DFT results

* SnSiS2Se2 in Pm, sheet, 1 layer: optB88-vdW (remark: doubtful) electron affinity 5.75 eV
* (001) c-silicon surface, 12.2 Å film, hydrogen-capped: PBE electron affinity 3.88 eV
* LiBSe2 in P3m1, (11-20) surface, 3.5 Å film: PBE+D3(BJ) electron affinity 3.37 eV
* antimony oxysulfide in P4/nmm, two-dimensional crystal, 1 layer: LDA electron affinity 4.47 eV
* (112̄0) Al₂NP surface in R3m, 3.4 Å film: PBE electron affinity 3.23 eV
* (101̄0) wurtzite gallium nitride surface in P6₃mc, 8.3 Å film: PBE electron affinity 3.98 eV; vs experimental value: electron affinity = 4.06 eV ((10-10) face, scanning tunnelling spectroscopy in vacuum)
* YIn2Cu3O6 in C2/m, (010) surface, 5.1 Å film: PBEsol electron affinity 3.89 eV
* (110) Li₂ClBr surface in P4/mmm, 16.0 Å film: PBEsol electron affinity 1.40 eV
* BiScSe₂Te in R3m, two-dimensional crystal, 1 layer: r2SCAN (remark: doubtful) electron affinity 5.00 eV
* (112̄0) wurtzite boron nitride surface, 7.6 Å film: PBEsol electron affinity 2.77 eV; vs experimental value: BN (cubic, F-43m): electron affinity = -0.3 eV
* Sb₂STe₂ in R3m, two-dimensional crystal, 1 layer: r2SCAN+rVV10 (remark: doubtful) electron affinity 4.00 eV
* ScSbSeTe₂ in R3m, two-dimensional crystal, 1 layer: PBE+D3(BJ) (remark: doubtful) electron affinity 3.40 eV